Calculated properties

At the DFT-LDA level, RuIr2Si6 (I4/mmm) (on the lattice of RuCo2Si6) shows a density of states within about 0.2 eV of the Fermi level of 0.372 states/eV per atom. According to DFT (PBEsol), NaKNbSe2 (P3m1) has a density of states within about 0.2 eV of the Fermi level of 0.514 states/eV per atom. At the DFT-LDA level, GeMoCSn (R3m) (same cell size and shape as GeVCSn) shows a density of states within about 0.2 eV of the Fermi level of 0.767 states/eV per atom and a mean Fermi velocity of 4.133 10⁵ m/s. According to r2SCAN meta-GGA, WMn2Sn (Fm-3m) (remark: doubtful) has a density of states within about 0.2 eV of the Fermi level of 0.202 states/eV per atom. At the DFT (PBEsol) level, MoRe6Co (P-6m2) (remark: doubtful: the average over energy may be far from the value at the Fermi level itself, and can even change the other way) shows a density of states within about 0.2 eV of the Fermi level of 0.837 states/eV per atom. At the DFT-LDA level, Si₅C₃Ge₂ (Imm2) (+3% axial strain in the [001] direction) shows a density of states within about 0.2 eV of the Fermi level of 0.149 states/eV per atom. In the lab, KCrF3 (C2/m) shows an ordered moment of 3.34 μB (for Cr, at 10 K, by neutron diffraction, on a polycrystal). According to DFT (PBEsol), cubic KCrF₃ (at p = 8 GPa) has a density of states within about 0.2 eV of the Fermi level of 0.163 states/eV per atom, a spin polarisation near the Fermi level of 100 % and a largest spin moment on one atom of 3.497 μB. According to DFT (PBE), Nb2CN (R-3m) (+2% biaxial strain in the (10-10) plane) has a density of states within about 0.2 eV of the Fermi level of 0.320 states/eV per atom and a mean Fermi velocity of 7.042 10⁵ m/s. According to PW91, PbSn (P4/mmm) has a density of states within about 0.2 eV of the Fermi level of 0.608 states/eV per atom and a mean Fermi velocity of 11.81 10⁵ m/s. According to r2SCAN meta-GGA, Nb₃TaCN₃ (Pmm2) has a density of states within about 0.2 eV of the Fermi level of 0.453 states/eV per atom. At the DFT (PBE) level, NbGeO₄ (I4̄m2) shows a density of states within about 0.2 eV of the Fermi level of 0.388 states/eV per atom. According to AM05, HfNb₂VC₄ (R3m) (biaxial ε_∥ = +1%, (0001) plane) has a density of states within about 0.2 eV of the Fermi level of 0.427 states/eV per atom. According to DFT (PBEsol), In₂MgPb (P6₃/mmc) (same cell size and shape as Na₂MgPb) (remark: doubtful: the k-mesh, or the interpolation on it, may be too coarse) has a density of states within about 0.2 eV of the Fermi level of 0.392 states/eV per atom. According to PBE+D3(BJ), VPt2Se6 (C2/m) (-4.5% biaxial strain in the (001) plane) has a density of states within about 0.2 eV of the Fermi level of 0.494 states/eV per atom, a spin polarisation near the Fermi level of 66.62 %, a largest spin moment on one atom of 1.294 μB, an energy relative to the unstrained cell of 36.22 meV/atom and a mean in-plane stress, positive in tension of -6.182 GPa. According to PBE+D4, Cu₄In (P6̄m2) (same cell size and shape as Ag₄In) has a density of states within about 0.2 eV of the Fermi level of 0.392 states/eV per atom. At the DFT (PBE) level, ZrSnS₄ (P4̄m2) (remark: doubtful) shows a density of states within about 0.2 eV of the Fermi level of 0.097 states/eV per atom. At the MS2 level, Al₂AsSb (P4/mmm) shows a density of states within about 0.2 eV of the Fermi level of 0.509 states/eV per atom and a mean Fermi velocity of 6.372 10⁵ m/s. At the PBE+D3(BJ) level, SbVTe4 (P-6m2) shows a density of states within about 0.2 eV of the Fermi level of 0.506 states/eV per atom, a spin polarisation near the Fermi level of -26.95 % and a largest spin moment on one atom of 0.911 μB. At the r²SCAN+rVV10 level, PdIrGe (P6₃/mmc) shows a density of states within about 0.2 eV of the Fermi level of 0.506 states/eV per atom. At the DFT (PBEsol) level, PbHgSTe (P4/mmm) shows a density of states within about 0.2 eV of the Fermi level of 0.353 states/eV per atom. Experimentally, CoPt (P4/mmm) has an ordered moment of 1.7 μB (for Co, on a powder). At the DFT (PBE) level, L10 CoPt (at p = 1.5 GPa) shows a density of states within about 0.2 eV of the Fermi level of 1.061 states/eV per atom, a mean Fermi velocity of 3.959 10⁵ m/s, a spin polarisation near the Fermi level of -62.02 % and a largest spin moment on one atom of 1.838 μB. At the rev-vdW-DF2 level, TiSSe (P3m1) shows a density of states within about 0.2 eV of the Fermi level of 0.224 states/eV per atom and a mean Fermi velocity of 3.461 10⁵ m/s. According to r2SCAN meta-GGA, HfZrV2Si4 (Pmm2) (on the lattice of HfZrTi2Si4) has a density of states within about 0.2 eV of the Fermi level of 0.457 states/eV per atom. At the PW91 level, Au2CuClBr2 (P3m1) (remark: doubtful) shows a density of states within about 0.2 eV of the Fermi level of 0.278 states/eV per atom. At the r2SCAN meta-GGA level, Ga2Al2N3Sb (Pm) (-2.25% biaxial strain in the (001) plane, other dimensions held) shows a density of states within about 0.2 eV of the Fermi level of 0.083 states/eV per atom. According to DFT (PBEsol), CaIn₂Si₂ (P4mm) (biaxial ε_∥ = +3%, (001) plane) has a density of states within about 0.2 eV of the Fermi level of 0.229 states/eV per atom, an energy relative to the unstrained cell of 13.54 meV/atom and a mean in-plane stress, positive in tension of 2.605 GPa. According to DFT-LDA, CaF2-type NiSi₂ has a density of states within about 0.2 eV of the Fermi level of 0.293 states/eV per atom and a mean Fermi velocity of 6.700 10⁵ m/s. At the DFT (PBE) level, Hf₂MoN₃ (Immm) shows a density of states within about 0.2 eV of the Fermi level of 0.369 states/eV per atom. At the r2SCAN meta-GGA level, Sc₂GeSi (Amm2) (+1% (001) biaxial strain, out-of-plane dimension fixed) shows a density of states within about 0.2 eV of the Fermi level of 0.466 states/eV per atom and a mean Fermi velocity of 4.762 10⁵ m/s. According to PBE+D3(BJ), MoReTe₄ (P6̄m2) has a density of states within about 0.2 eV of the Fermi level of 0.560 states/eV per atom, a spin polarisation near the Fermi level of 25.84 % and a largest spin moment on one atom of 0.512 μB. At the DFT-LDA level, PdNiAgIn2 (P3m1) (+1.5% biaxial strain in the (0001) plane, other dimensions held) shows a density of states within about 0.2 eV of the Fermi level of 0.523 states/eV per atom. At the r2SCAN meta-GGA level, Pt₂Ni₂SiGe₃ (Pm) shows a density of states within about 0.2 eV of the Fermi level of 0.300 states/eV per atom.